First-principles data

Task: estimate the SevenNet-0 (machine-learned potential) result for orthorhombic CrNbO4 [Cmcm, orthorhombic].
Answer: shear modulus (Hill average) 32.21 GPa, Young's modulus (Hill average) 85.85 GPa, Poisson's ratio (Hill average) 0.333, longitudinal speed of sound in a polycrystal 5.444 km/s, transverse speed of sound in a polycrystal 2.727 km/s and elastic Debye temperature 383.9 K
In the lab, CrNbO4 (alloy, P42/mnm) shows a shear modulus of 100 GPa and a Young's modulus of 253 GPa.

Task: estimate the PET-OMat-S (machine-learned potential) result for orthorhombic Sc4Os2InAl [Pmmm, orthorhombic].
Answer: shear modulus (Hill average) 53.96 GPa and Young's modulus (Hill average) 137.3 GPa

Q: What does PET-MAD-S 1.6 (machine-learned potential) give for trigonal Mo2Ru2CAs3 [P3m1, trigonal]?
A: The shear modulus (Hill average) is 70.03 GPa, the Young's modulus (Hill average) is 184.3 GPa, the elastic constant C11 is 231.5 GPa, the elastic constant C12 is 74.19 GPa, the elastic constant C13 is 188.5 GPa and the elastic constant C33 is 349.1 GPa.

Q: What does GFN1-xTB (tight binding) give for cubic V4CN3 [Pm-3m, cubic] (at a pressure of 7.5 GPa)?
A: The shear modulus (Hill average) is 89.19 GPa, the Young's modulus (Hill average) is 233.9 GPa, the elastic constant C11 is 363.4 GPa, the elastic constant C12 is 128.4 GPa, the elastic constant C44 is 74.07 GPa and the Poisson's ratio (Hill average) is 0.311.

Task: estimate the PET-OMAD-S (machine-learned potential) result for tetragonal ScZnInC2 [P-4m2, tetragonal].
Answer: shear modulus (Hill average) 48.49 GPa, Young's modulus (Hill average) 124.7 GPa, elastic constant C11 172.9 GPa, elastic constant C12 88.81 GPa, elastic constant C13 36.84 GPa and elastic constant C33 202.2 GPa

Task: estimate the PET-OMAD-S (machine-learned potential) result for trigonal Hg3SeTe2 [P3m1, trigonal].
Answer: shear modulus (Hill average) 11.85 GPa, Young's modulus (Hill average) 32.55 GPa, elastic constant C11 63.53 GPa, elastic constant C12 34.07 GPa, elastic constant C13 30.19 GPa and elastic constant C33 68.80 GPa

Q: What does PET-OMat-S (machine-learned potential) give for Zr3In2Ga3 [P-6m2]?
A: The shear modulus (Hill average) is 26.27 GPa, the Young's modulus (Hill average) is 70.27 GPa, the elastic constant C11 is 90.64 GPa, the elastic constant C12 is 58.89 GPa, the elastic constant C13 is 54.60 GPa and the elastic constant C33 is 140.0 GPa.

Task: estimate the PET-MAD-S 1.6+D3(BJ) (machine-learned potential) result for hexagonal GaBNAs [P-6m2, hexagonal].
Answer: shear modulus (Hill average) 40.41 GPa, Young's modulus (Hill average) 102.5 GPa, elastic constant C11 400.8 GPa, elastic constant C12 148.5 GPa, elastic constant C13 -1.88 GPa and elastic constant C33 26.10 GPa

Task: estimate the SevenNet-0 (machine-learned potential) result for tetragonal Pb3GeSe4 [P4/mmm, tetragonal].
Answer: shear modulus (Hill average) 23.05 GPa, Young's modulus (Hill average) 58.81 GPa, elastic constant C11 75.90 GPa, elastic constant C12 49.09 GPa, elastic constant C13 9.01 GPa and elastic constant C33 108.0 GPa

Q: What does GFN1-xTB (tight binding) give for Al2PAs [P-4m2]?
A: The shear modulus (Hill average) is 33.47 GPa, the Young's modulus (Hill average) is 86.43 GPa, the elastic constant C11 is 122.2 GPa, the elastic constant C12 is 31.28 GPa, the elastic constant C13 is 54.04 GPa and the elastic constant C33 is 97.67 GPa.

Q: What does EAM (force field) give for FePdNi6 [P4/mmm]?
A: The shear modulus (Hill average) is 66.23 GPa, the Young's modulus (Hill average) is 174.4 GPa, the elastic constant C11 is 209.4 GPa, the elastic constant C12 is 133.8 GPa, the elastic constant C13 is 136.5 GPa and the elastic constant C33 is 196.0 GPa.

Q: What does SevenNet-l3i5 (machine-learned potential) give for ScRuFe2O6 [R3]?
A: The shear modulus (Hill average) is 46.51 GPa, the Young's modulus (Hill average) is 127.9 GPa, the elastic constant C11 is 248.8 GPa, the elastic constant C12 is 156.8 GPa, the elastic constant C13 is 134.3 GPa and the elastic constant C33 is 207.8 GPa.

Q: What does PET-OMat-S (machine-learned potential) give for PdAl2Si2 [P-3m1]?
A: The shear modulus (Hill average) is 29.82 GPa, the Young's modulus (Hill average) is 80.42 GPa, the elastic constant C11 is 121.1 GPa, the elastic constant C12 is 67.79 GPa, the elastic constant C13 is 76.43 GPa and the elastic constant C33 is 112.8 GPa.

Q: What does DFT (PBE) give for orthorhombic SiC [Imm2, orthorhombic]?
A: The shear modulus (Hill average) is 132.4 GPa, the Young's modulus (Hill average) is 320.0 GPa, the Poisson's ratio (Hill average) is 0.208, the longitudinal speed of sound in a polycrystal is 11.11 km/s and the transverse speed of sound in a polycrystal is 6.745 km/s.
When SiC (phase not stated) is measured, the shear modulus is 192 GPa (ceramic, armour-grade tile, density 3.154 g/cm3, ultrasonic), the Poisson's ratio is 0.17 (single crystal), the longitudinal speed of sound is 12.2 km/s (ceramic, average over several tests, plate impact tests) and the transverse speed of sound is 7700 m/s (ceramic, hot-pressed). When SiC (α, P63mc) is measured, the Young's modulus is 490 GPa (single crystal, whisker, tensile modulus along whisker axis).

Q: What does MACE-MPA-0 (machine-learned potential) give for FeCo3PtNi3 [P-4m2]?
A: The shear modulus (Hill average) is 100.3 GPa, the Young's modulus (Hill average) is 258.3 GPa, the elastic constant C11 is 283.2 GPa, the elastic constant C12 is 159.9 GPa, the elastic constant C13 is 161.5 GPa and the elastic constant C33 is 296.3 GPa.

Task: estimate the DFT (PBE) result for orthorhombic Li3NO4 [Pnma, orthorhombic].
Answer: shear modulus (Hill average) 39.52 GPa, Young's modulus (Hill average) 100.8 GPa, Poisson's ratio (Hill average) 0.276, longitudinal speed of sound in a polycrystal 7.518 km/s and transverse speed of sound in a polycrystal 4.185 km/s

Q: What does DFT-LDA give for strontiofluorite (SrF2)?
A: The shear modulus (Hill average) is 37.52 GPa, the Young's modulus (Hill average) is 98.27 GPa, the elastic constant C11 is 140.1 GPa, the elastic constant C12 is 58.92 GPa and the elastic constant C44 is 35.61 GPa.
Measurements on it find a shear modulus of 35 GPa (cubic, 293 K, polycrystal average from single-crystal data), a Young's modulus of 88 GPa (298 K), a C11 of 124.8 GPa (298 K, ultrasonic pulse superposition), a C12 of 43.05 GPa (fluorite, single crystal, 300 K, ultrasonic) and a C44 of 31.9 GPa (298 K, ultrasonic pulse superposition).

Task: estimate the MACE-MPA-0 (machine-learned potential) result for rhombohedral CdHgSTe [R3m, rhombohedral].
Answer: shear modulus (Hill average) 13.13 GPa, Young's modulus (Hill average) 35.28 GPa, elastic constant C11 61.12 GPa, elastic constant C12 29.28 GPa, elastic constant C13 24.22 GPa and elastic constant C33 60.67 GPa

Task: estimate the MACE-MPA-0 (machine-learned potential) result for V2Re3CoGa2 [R3m].
Answer: shear modulus (Hill average) 94.43 GPa, Young's modulus (Hill average) 253.0 GPa, elastic constant C11 404.0 GPa, elastic constant C12 202.6 GPa, elastic constant C13 182.8 GPa and elastic constant C33 424.1 GPa

Task: estimate the MACE-MPA-0 (machine-learned potential) result for orthorhombic Ni2AlAs [Pmn2_1, orthorhombic].
Answer: shear modulus (Hill average) 46.50 GPa and Young's modulus (Hill average) 124.8 GPa

Q: What does BLYP give for Si-I?
A: The shear modulus (Hill average) is 59.78 GPa, the Young's modulus (Hill average) is 140.2 GPa, the elastic constant C44 is 71.09 GPa, the transverse speed of sound in a polycrystal is 5.271 km/s and the elastic Debye temperature is 619.6 K.
In experiments on it, the shear modulus is 68.1 GPa (Voigt average of single-crystal constants), the Young's modulus is 165 GPa, the C44 is 79.2 GPa (cubic, single crystal, 298 K), the transverse speed of sound is 5.5 km/s and the Debye temperature is 640 K (bulk value).

Q: What does PET-OMat-S (machine-learned potential) give for Fe2CoPt5Ni2 [P4mm]?
A: The shear modulus (Hill average) is 86.96 GPa, the Young's modulus (Hill average) is 219.0 GPa, the elastic constant C11 is 309.0 GPa, the elastic constant C12 is 43.19 GPa, the elastic constant C13 is 108.9 GPa and the elastic constant C33 is 225.2 GPa.

Task: estimate the PET-OMat-S+D3(BJ) (machine-learned potential) result for rhombohedral ordered In0.5Ga0.5Se [R3m, rhombohedral].
Answer: shear modulus (Hill average) 17.41 GPa, Young's modulus (Hill average) 43.84 GPa, elastic constant C11 74.04 GPa, elastic constant C12 23.10 GPa, elastic constant C13 11.50 GPa and elastic constant C33 44.47 GPa

Q: What does DFT (PBE) give for tetragonal NaLiSc2Se4 [P4/mmm, tetragonal]?
A: The shear modulus (Hill average) is 37.03 GPa, the Young's modulus (Hill average) is 92.03 GPa, the elastic constant C11 is 110.8 GPa, the elastic constant C12 is 24.81 GPa, the elastic constant C13 is 26.17 GPa and the elastic constant C33 is 170.7 GPa.

Task: estimate the MACE-MPA-0 (machine-learned potential) result for Cd6As3P [R-3m].
Answer: shear modulus (Hill average) 15.06 GPa, Young's modulus (Hill average) 40.98 GPa, elastic constant C11 67.50 GPa, elastic constant C12 37.36 GPa, elastic constant C13 38.47 GPa and elastic constant C33 77.55 GPa

Q: What does SevenNet-l3i5 (machine-learned potential) give for rhombohedral ordered Mg0.2Zn0.8O [R-3m, rhombohedral]?
A: The shear modulus (Hill average) is 63.20 GPa, the Young's modulus (Hill average) is 168.4 GPa, the elastic constant C11 is 266.2 GPa, the elastic constant C12 is 124.2 GPa, the elastic constant C13 is 112.2 GPa and the elastic constant C33 is 278.0 GPa.

Task: estimate the PET-MAD-S 1.6 (machine-learned potential) result for trigonal GaAlAsSb [P3m1, trigonal].
Answer: shear modulus (Hill average) 32.46 GPa, Young's modulus (Hill average) 81.66 GPa, elastic constant C11 99.41 GPa, elastic constant C12 36.12 GPa, elastic constant C13 27.35 GPa and elastic constant C33 127.0 GPa

Q: What does PET-OMat-S (machine-learned potential) give for monoclinic GaAl5P2Sb4 [Cm, monoclinic]?
A: The shear modulus (Hill average) is 31.91 GPa and the Young's modulus (Hill average) is 80.40 GPa.

Q: What does PET-OMAD-S+D3(BJ) (machine-learned potential) give for hexagonal ordered GaTe0.5Se0.5 [P-6m2, hexagonal]?
A: The shear modulus (Hill average) is 20.97 GPa, the Young's modulus (Hill average) is 52.91 GPa, the elastic constant C11 is 84.25 GPa, the elastic constant C12 is 25.65 GPa, the elastic constant C13 is 15.62 GPa and the elastic constant C33 is 58.15 GPa.

Q: What does PET-OMat-S (machine-learned potential) give for rhombohedral Fe3Pb2 [R-3m, rhombohedral]?
A: The shear modulus (Hill average) is 31.90 GPa, the Young's modulus (Hill average) is 83.69 GPa, the elastic constant C11 is 128.5 GPa, the elastic constant C12 is 70.59 GPa, the elastic constant C13 is 41.39 GPa and the elastic constant C33 is 111.3 GPa.

Q: What does EAM (force field) give for tetragonal FeCo2Pd [P4/mmm, tetragonal]?
A: The shear modulus (Hill average) is 54.11 GPa, the Young's modulus (Hill average) is 146.4 GPa, the elastic constant C11 is 200.6 GPa, the elastic constant C12 is 149.2 GPa, the elastic constant C13 is 147.8 GPa and the elastic constant C33 is 200.8 GPa.

Q: What does PET-OMat-S (machine-learned potential) give for monoclinic Ga3AlAs3Sb [Pm, monoclinic]?
A: The shear modulus (Hill average) is 35.25 GPa, the Young's modulus (Hill average) is 87.20 GPa, the Poisson's ratio (Hill average) is 0.237, the Vickers hardness (empirical estimate) is 5.323 GPa, the longitudinal speed of sound in a polycrystal is 4.625 km/s and the transverse speed of sound in a polycrystal is 2.716 km/s.